According to HSE06+D3, Li₂TeI₃Br₃ (Cm) has a calculated band-gap energy of 2.79 eV.

At the DFT-PBEsol level, TiTaMo₃ (Fmm2) shows a density of electronic states g(E) within roughly 0.4 eV on either side of the Fermi level of 0.867 states/eV per atom.

At the r²SCAN+D3(BJ) level, InNbO₄ (Cmcm) shows a frequency of the lowest Γ-point optical mode (negative values denote imaginary frequencies) of 112.2 cm^-1, a one-third of the trace of the high-frequency dielectric tensor of 3.653 and a directionally averaged long-wavelength refractive index of 1.911.

At the DFT (r2SCAN) level, BaLa (Cmmm) shows a frequency of the lowest Γ-point optical mode (negative values denote imaginary frequencies) of 14.73 cm^-1.

At the HSE06+BSE level, wurtzite AlN (under biaxial strain of -1.6% in the (112̄0) plane) shows a n_BSE(589 nm) of 2.197. Measurements on unstrained AlN (P63mc) find a refractive index of 2.15 (at 413.3 nm).

According to DFT (r2SCAN), Ga2Al5P4Bi3 (R3m) (remark: doubtful; metallic, and in good metals electrons carry most of the heat; the lattice part leaves out scattering by electrons, so may be too high) has a lattice thermal conductivity parallel to c (300 K) of 4.207 W/m·K.

According to PET-OMAD-S (machine-learned potential), GaAl3Sb4 (P-4m2) (remark: without LO-TO splitting) has a highest Γ-point phonon frequency of 337 cm^-1.

At the DFT (r2SCAN) level, Y3FeNi2 (P4/mmm) shows a calculated band-gap energy of 0.00 eV.

At the DFT-PBEsol level, Mn₃Si (Fm3̄m) (-1.2% strain applied along the [001] axis) (remark: doubtful) shows a volumetric mass density of 7.465 g/cm³, a mean distance to the closest neighbouring atom of 2.407 Å, a shortest Si–X distance (X in the first shell) of 2.407 Å, a longest Si bond length in the first coordination shell of 2.407 Å and an average strain perpendicular to the loading direction of 0.434 %. As measured, unstrained Mn3Si (low temperature form, Fm-3m) has a density of 6.71 g/cm³ (pycnometry).

According to DFT-PBEsol, CoNi₅Mg₂C₂ (I4/mmm) has a density of electronic states g(E) within roughly 0.4 eV on either side of the Fermi level of 0.685 states/eV per atom, a spin polarization near EF of 1.23 %, an isotropic shear modulus μ (Hill approximation) of 72.90 GPa, a polycrystalline Young's modulus (Hill) of 194.4 GPa, a highest Γ-point phonon frequency of the simulation cell of 759.1 cm^-1 and a largest on-site spin moment of 0.565 μB.

According to DFT-PBEsol, Mg₂ZnSn₃O₆ (Fmm2) has a mean atomic volume of 16.6 Å³ per atom.

According to hybrid DFT (HSE06), BaZn3Al4 (P4/mmm) has a calculated band-gap energy of 0.00 eV.

According to DFT (LDA), β-NbNO has a calculated lowest direct band-gap energy E_dir of 1.731 eV. Measurements on NbNO (P21/c) find a band gap of 2.1 eV (film).

At the DFT (LDA) level, TiGe₂O₆ (P3̄1m) shows a bulk modulus B of 248 GPa.

At the DFT (r2SCAN) level, K₃VO₄ (I4̄2m) (under biaxial strain of +1% in the (001) plane) shows a frequency of the lowest Γ-point optical mode (negative values denote imaginary frequencies) of 57.78 cm^-1, a one-third of the trace of the high-frequency dielectric tensor of 2.476, a directionally averaged long-wavelength refractive index of 1.574 and a linear birefringence (e-ray index minus o-ray index) of -0.004.

At the HSEsol level, HfZrPd4 (F-43m) shows a density of electronic states g(E) within roughly 0.2 eV on either side of the Fermi level of 0.572 states/eV per atom.

According to DSH, Rb₃Al₂GaBi₃H₃ (R3) (+3% strain applied along the [11̄00] axis) has a calculated lowest direct band-gap energy E_dir of 0.849 eV.

At the DFT (r2SCAN) level, AuCu₅Sn₂ (Amm2) (remark: doubtful) shows a density of electronic states g(E) within roughly 0.2 eV on either side of the Fermi level of 0.265 states/eV per atom.

According to HSE06+D3(BJ), AlTe (R3m) (under an applied pressure of 3 GPa) has a calculated band-gap energy of 1.05 eV.

At the PET-OMAD-S (machine-learned potential) level, CuHgTlTe₃ (Cm) shows an isotropic shear modulus μ (Hill approximation) of 14.08 GPa, a polycrystalline Young's modulus (Hill) of 38.11 GPa, a ν_VRH of 0.354, an aggregate compressional wave velocity VP of 2.905 km/s, a S-wave velocity of the polycrystalline material of 1.382 km/s and a θD from the mean sound velocity of 145.8 K.

At the PET-OMat-S (machine-learned potential) level, Mg₃Ti₃In₂ (Amm2) (remark: without LO-TO splitting) shows a highest Γ-point phonon frequency of 282 cm^-1.

According to vdW-DF-C09, Ti3S3Se2Te (R3) (at 1.5 GPa) has a mean atomic volume of 20.1 Å³ per atom.

At the DFT (LDA) level, Ca₂PtGaO₆ (R3̄) (under an applied pressure of 8 GPa) shows a density of electronic states g(E) within roughly 0.2 eV on either side of the Fermi level of 0.490 states/eV per atom.

According to r²SCAN+SOC, 9R-BaRuO₃ (R3̄m) (-0.8% strain applied along the [0001] axis) has a density of electronic states g(E) within roughly 0.4 eV on either side of the Fermi level of 0.585 states/eV per atom, a strain energy per atom of 0.599 meV atom⁻¹ and a uniaxial stress σ (positive in tension) of -1.799 GPa.

According to SevenNet-0 (machine-learned potential), ordered Hf₀.₅Zr₁.₅Pd (P4mm) (under an applied pressure of 8 GPa) (remark: without LO-TO splitting) has a highest Γ-point phonon frequency of 213 cm^-1.

At the GLLB-SC level, BaMg2SbBi (P3m1) (on the lattice of SrMg2SbBi) shows a calculated band-gap energy of 1.55 eV.

At the DFT-PBEsol level, LiBa₂AgP₂ (P6̄m2) shows a formation energy of -0.86 eV/atom.

According to WC, MoN₂ (P6₃/mmc) has a mean atomic volume of 9.3 Å³ per atom.

At the DFT-PBEsol level, BaNiGa (P6₃/mmc) shows a frequency of the lowest Γ-point optical mode (negative values denote imaginary frequencies) of 41.27 cm^-1.

According to SCAN+rVV10, In₂AlGaPAs₃ (Cm) has a formation energy of -0.38 eV/atom.

At the DFT-PBEsol level, CaPdAuGa (R3m) (remark: doubtful: two programs disagree under PBEsol) shows an in-plane ρ0 × λ (⊥ c) of 8.453 10⁻¹⁶ Ω m² and a ρ × λ parallel to the c axis of 21.33 10⁻¹⁶ Ω m².

At the EAM (force field) level, Ta2W2Mo (I4mm) (+3% uniaxial strain along [100], other dimensions held) shows a frequency of the lowest Γ-point optical mode (negative values denote imaginary frequencies) of 88.23 cm^-1.